First-principles data

- Cs3AuCl2 (I4/mmm): DFT (PBEsol) (remark: without LO-TO splitting) ω_max(Γ) 113 cm-1
- Ni2SnIn (P4/mmm): DFT (PBEsol) (remark: without LO-TO splitting) ω_max(Γ) 196 cm-1
- CaMgPH (R-3m), +2% biaxial strain in the (11-20) plane: MACE-MPA-0 (machine-learned potential) (remark: without LO-TO splitting) ω_max(Γ) 1069 cm-1
- AgMnO2 (C2/m): DFT (PBEsol) (remark: not the ground state; without LO-TO splitting) ω_max(Γ) 591 cm-1
- CaZn2Sn (Fm-3m): DFT (r2SCAN) (remark: without LO-TO splitting) ω_max(Γ) 187 cm-1
- barium trisulfide (BaS3) (Aea2), -2.4% uniaxial strain along [010]: DFT (r2SCAN) (remark: without LO-TO splitting) ω_max(Γ) 476 cm-1
- 1T-PtS2 (P-3m1), +1.5% biaxial strain in the (10-10) plane: r2SCAN+D3(BJ) (remark: without LO-TO splitting) ω_max(Γ) 342 cm-1; vs lab value: PtS2 (P-3m1): highest zone-centre phonon = 343 cm⁻¹ (film, Raman)
- TiRu2Ni (P4/mmm): DFT (PBEsol) (remark: without LO-TO splitting) ω_max(Γ) 262 cm-1
- CdHgMg5S7 (R3m): DFT (PBEsol) (remark: without LO-TO splitting) ω_max(Γ) 403 cm-1
- L12 MnPt3 (Pm-3m), +2% biaxial strain in the (111) plane: DFT (PBEsol) (remark: without LO-TO splitting) ω_max(Γ) 209 cm-1
- Cs2SnCl5I (I4mm), on the lattice of Cs2GeCl5I: N12 (remark: without LO-TO splitting) ω_max(Γ) 290 cm-1
- Mo3Ag (Pm-3n): EAM (force field) (remark: without LO-TO splitting) ω_max(Γ) 323 cm-1
- Mg2Cd3S4Te (R3m): DFT (r2SCAN) (remark: without LO-TO splitting) ω_max(Γ) 379 cm-1
- rock-salt TiC (Fm-3m), +0.5% uniaxial strain along [110]: DFT (r2SCAN) (remark: without LO-TO splitting) ω_max(Γ) 514 cm-1
- AgCu8 (I4/mmm): GFN1-xTB (tight binding) (remark: without LO-TO splitting) ω_max(Γ) 152 cm-1
- YGaH6 (R-3m), +2% biaxial strain in the (0001) plane, other dimensions held: HISS (remark: without LO-TO splitting) ω_max(Γ) 1714 cm-1